The (0001) surface of ZnGd₂As₂O (#166) was studied in r²SCAN, where its ionization potential equals 4.23 eV. Within HSEsol, AlHg₄Tl₂Br₃Cl₆ (#2) is found to have a volume of 33.6 Å³ per atom. Ba2TiO4 (P21/c) (temperature: 300) was studied in Boltzmann equation in PET-MAD, on a structure that the potential relaxed and DFT didn't, where its share of the lattice thermal conductivity that is tunnelling between modes at 300 K by the Boltzmann equation in a learned potential equals 32.07 %, its share of the heat-carrying phonons' scattering that is by four-phonon collisions at 300 K by the Boltzmann equation in a learned potential equals 10.9 %, its free path beyond which half of the heat is carried at 300 K by the Boltzmann equation in a learned potential equals 8.0 nm, its lattice thermal conductivity along a at 300 K by the Boltzmann equation in a learned potential equals 1.12 W/(m K), its lattice thermal conductivity along b at 300 K by the Boltzmann equation in a learned potential equals 1.45 W/(m K) and its lattice thermal conductivity along c at 300 K by the Boltzmann equation in a learned potential equals 1.08 W/(m K). intermetallic NiCu₃Ga₄Al₄ (#215) was studied in GGA-PBEsol, where its net moment equals 0.00 μB per atom. Within HSE06, potassium thioantimonite (#198) is found to have a calculated band gap of 3.55 eV. IrRu₃Sn₆LaTe₆ (#148) was studied in a fit to the RPA's screening (on r2SCAN's bands), where its inverse range of the screening equals 1.28 Å⁻¹. Within HSE06, HfPtSi (F-43m) (temperature: 300) is found to have a lattice thermal conductivity in its best direction at 300 K by the Boltzmann equation in HSE06 of 28.05 W/(m K), a mean lattice thermal conductivity with one isotope of each element at 300 K by the Boltzmann equation in HSE06 of 29.11 W/(m K), a share of the heat-carrying phonons' scattering that is by four-phonon collisions at 300 K by the Boltzmann equation in HSE06 of 5.8 %, a free path beyond which half of the heat is carried at 300 K by the Boltzmann equation in HSE06 of 132.3 nm, a lattice thermal conductivity along a at 300 K by the Boltzmann equation in HSE06 of 28.05 W/(m K) and a lattice thermal conductivity along b at 300 K by the Boltzmann equation in HSE06 of 28.05 W/(m K). Within HSE06, Y₂Gd₂O₄TeF₂ (#139) (remark: the magnetic order is undecided) is found to have a net moment of 1.27 μB per atom. Be₂Co₄GeSi (#123) was studied in r²SCAN, where its bulk modulus equals 226 GPa. Within r2SCAN+U, CaMnO3 (R-3) is found to have an energy of formation of -2.50 eV per atom. Experimentally, CaMnO3 (Pnma) has a formation enthalpy of -1238 kJ/mol, or -2.566 eV/atom (powder). Within AMSET without the carriers' screening of phonons (r2SCAN's bands fitted to HSE06's, with spin-orbit coupling), Cu₂HfSe₃ (copper hafnium selenide) (#12) (temperature: 600, bands: hse06, carriers: holes, doping: 19) is found to have a Seebeck coefficient with 10¹⁹ holes per cm³ at 600 K by AMSET of 354 μV/K, a peak power factor with holes at 600 K by AMSET of 12.9 μW/(cm K²), a peak power factor with holes at 600 K by AMSET along the best axis of 27.3 μW/(cm K²), a ratio of the best axis's peak power factor with holes at 600 K by AMSET to the worst axis's at that doping of 5.5 and a peak figure of merit with holes at 600 K for an assumed lattice of 0.37. The (100) surface of spinel magnesium indium sulfide was studied in r²SCAN (remark: may be polar), where its surface energy equals 0.76 J/m². Within r²SCAN, Sr3Sn2O7 (Cmc21) is found to have a density of 5.96 g/cm³, an energy above competing phases of 0 meV/atom and a cohesive energy of 5.23 eV/atom. Within r2SCAN0, hafnium oxide (#62) is found to have a calculated least direct gap of 7.48 eV and a density of 8.35 g/cm³. When HfO2 (phase not stated) is measured, the smallest direct gap is 5.9 eV and the density is 10.108 g/cm³ (X-ray diffraction). K₂In₂As₃ (potassium indium arsenide) (#12) was studied in r²SCAN, where its density equals 3.92 g/cm³, its energy above competing phases equals 97 meV/atom and its cohesive energy equals 2.64 eV/atom. Within r2SCAN with the gap of HSE06, with independent particles, Ca₄BaGe₂N₆ (#12) is found to have a film's extinction coefficient k at 193 nm of 1.25 and a film's refractive index n at 193 nm of 2.29. Au₄AgI₄Cl (#24) was studied in r²SCAN, where its calculated least direct gap equals 2.06 eV and its calculated band gap with spin-orbit coupling equals 1.85 eV. Within r²SCAN, sulvanite-type copper vanadium telluride (#215) is found to have a density of 6.06 g/cm³, an energy above competing phases of -49 meV/atom and a cohesive energy of 3.48 eV/atom. Y₂VO₈P (#119) was studied in r²SCAN, where its volume equals 12.7 Å³ per atom. ScBeSi (scandium beryllium silicide) (#187) was studied in GGA-PBEsol, where its phonon-limited resistivity at 300 K along the best direction equals 11.23 μΩ cm, its ratio of the highest to the lowest resistivity by direction equals 1.47, its phonon-limited resistivity at 77 K by Ziman's formula equals 0.82 μΩ cm, its rise of the phonon-limited resistivity with temperature at 300 K equals 0.430 % per K, its Drude lifetime of the electrons at 300 K equals 16.7 fs and its plasma energy in PBEsol equals 4.83 eV. Bi₂PTe₃Br₃ (#157) was studied in rev-vdW-DF2, where its energy of formation equals -0.36 eV per atom. Within HSE06, ZnGa4ON4 (Imm2) is found to have an energy of formation of -0.70 eV per atom. Within Meep, on r2SCAN, intermetallic YGaAl (#194) is found to have a wire-grid extinction ratio at 365 nm of 31.9 dB and a wire-grid transmittance at 365 nm of 66 %. Within r2SCAN+rVV10, half-Heusler SnIrTa is found to have a density of 13.87 g/cm³, an energy above competing phases of -167 meV/atom and a cohesive energy of 7.08 eV/atom. Within r²SCAN, intermetallic Ru₃OsGa₄Al₄ (#99) is found to have a volume of 13.8 Å³ per atom. Within r2SCAN+rVV10, ScSiB (P-6m2) is found to have a density of 3.59 g/cm³, a cohesive energy of 5.83 eV/atom and a states at Fermi level of 0.147 per eV per atom. Ag2InRhO4 (P-31m) was studied in HSE06, where its energy of formation equals -0.88 eV per atom. Within r2SCAN+rVV10, the (401̄) surface of Sc₆O₄Se₅ (#12) is found to have a surface energy of 0.73 J/m². Within r²SCAN, the (110) surface of chalcopyrite copper indium sulfide (#122) is found to have a surface energy of 0.52 J/m². Ge₂Te₃ (#148) was studied in HSE06, where its calculated least direct gap equals 1.76 eV. Mg₆B₂N (#187) (spin-orbit: if heavy) was studied in r²SCAN, where its logarithmic mean energy of the phonons that couple in r2SCAN, with any correction for spin-orbit coupling equals 40.8 meV, its London penetration depth without defects in r2SCAN, with any correction for spin-orbit coupling equals 62 nm, its coherence length without defects in r2SCAN, with any correction for spin-orbit coupling equals 89 nm, its spread of the superconducting gap over the Fermi surface in r2SCAN, with any correction for spin-orbit coupling equals 373 % and its product of λ and the phonons' mean square energy in r2SCAN, with any correction for spin-orbit coupling equals 1462 meV². FeNiPt2 (P4/mmm) was studied in r²SCAN, where its energy of formation equals -0.23 eV per atom.